First-principles data

AlLiHO (P2/m, #10) / r2SCAN+rVV10 / density 2.31 g/cm³ / energy above competing phases 83 meV/atom / cohesive energy 4.21 eV/atom / states at Fermi level 0.08 per eV per atom
NbMn2C2 (P-3) / r2SCAN+rVV10 / density 6.94 g/cm³ / energy above competing phases 342 meV/atom / cohesive energy 5.81 eV/atom / states at Fermi level 0.46 per eV per atom
Cu2HgBeO5 (Cmcm) / r2SCAN+rVV10 / density 7.21 g/cm³ / energy above competing phases 254 meV/atom / cohesive energy 3.91 eV/atom / states at Fermi level 0.39 per eV per atom
Co4Ni (P21/m) / r2SCAN / largest atomic moment 1.93 μB / magnetisation 1.71 T / size of the spin polarisation at Fermi level 65 % / lead of parallel spins over the best other order 113 meV per magnetic atom; vs experiment: Ni0.2Co0.8 (alloy, hcp, P63/mmc): saturation magnetisation 1.635 T
AgPd₆Mg₂ (P4₂/mnm, #136) / r2SCAN+DMFT at 600 K with a fixed double counting, paramagnetic / paramagnet's gap by DMFT 0.0 eV / mass enhancement by DMFT 1.01 / electronic heat capacity coefficient γ by DMFT, per formula unit 3.3 mJ/(mol K²) / largest instantaneous local moment along one axis by DMFT 0.45 μB / paramagnet's largest lasting local moment along one axis by DMFT 0.00 μB
r-boron monosulfide (R3̄m, #166) / r2SCAN+rVV10 / net magnetic moment 0.0 μB/atom
CdLi₂GeSe₄ (Pmn2₁, #31) / HSE06 / calculated least direct gap 2.52 eV; vs experiment: CdLi2GeSe4 (Pna21): band gap 2.5 eV (powder, diffuse reflectance)
ScWC (C2/m) / a learned potential, on a structure that the potential relaxed and DFT didn't / volume by a learned potential, on a structure that it relaxed and DFT didn't 14.13 Å³ per atom / formation energy by a learned potential, on a structure that it relaxed and DFT didn't -0.286 eV per atom / energy above rivals by a learned potential, on a structure that it relaxed and DFT didn't 174 meV per atom
Pd₃NdH₄ (P4mm, #99) / r2SCAN+rVV10 / formation energy -0.3 eV/atom
W₂TaN₅ (Pbca, #61) / r2SCAN / net magnetic moment 0.0 μB/atom
Cu₂P₄S₁₁ (C2, #5) / r2SCAN / formation energy -0.2 eV/atom
MgBe2N2 (P-3m1) / diffusion Monte Carlo on cohesion (with LDA's fixed nodes) / cohesive energy by diffusion Monte Carlo 4.78 eV per atom
Sn₃InSb (C2/m, #12), (1 1 1̄) surface plane / r2SCAN+rVV10 / surface energy 0.7 J/m2
Mn₃CdSe₄ (Pmma, #51) / HSE06 / calculated least direct gap 2.32 eV
ScHfCr3As5 (R3m) / r2SCAN (remark: the magnetic order is undecided) / net magnetic moment 0.3 μB/atom
Ta4Si3 (I-43d), (110) surface / r2SCAN / work function 3.8 eV
NiMnSc (Imma, #74) / r2SCAN / volume 15 Å³/atom
CrMnCuO₄ (Imma, #74) / r2SCAN+U / formation energy -1.8 eV/atom
BaPbO₃ (barium lead oxide) (Imma, #74), (1 2 1) surface plane / r2SCAN / ionization energy 6.2 eV
Al12O17 (P63/mmc) / HSE06 / calculated least direct gap 4.52 eV / density 3.21 g/cm³ / energy above competing phases 112 meV/atom
V₃Ti₂P₅ (Cmcm, #63) / r2SCAN+rVV10 / formation energy -1.1 eV/atom
Fe3C-type Pd₃Si / r2SCAN / resistivity times mean free path 31.9 10⁻¹⁶ Ω m² / resistivity times mean free path, along the best axis 28.4 10⁻¹⁶ Ω m² / resistivity times mean free path, along the worst axis 35.5 10⁻¹⁶ Ω m² / spin polarisation of the current, negative for the minority spin 0.00 %
Pb₃AgSe₃Br (Pm3̄m, #221), (1 1 0) surface plane / r2SCAN+rVV10 (remark: perhaps lowered by a distortion) / surface energy 0.3 J/m2
CrTmGe (P6̄2m, #189) / r2SCAN (remark: 4f moments left out) / largest atomic moment 3.50 μB / magnetisation 0.00 T / size of the spin polarisation at Fermi level 0.00 % / lead of parallel spins over the best other order -288 meV per magnetic atom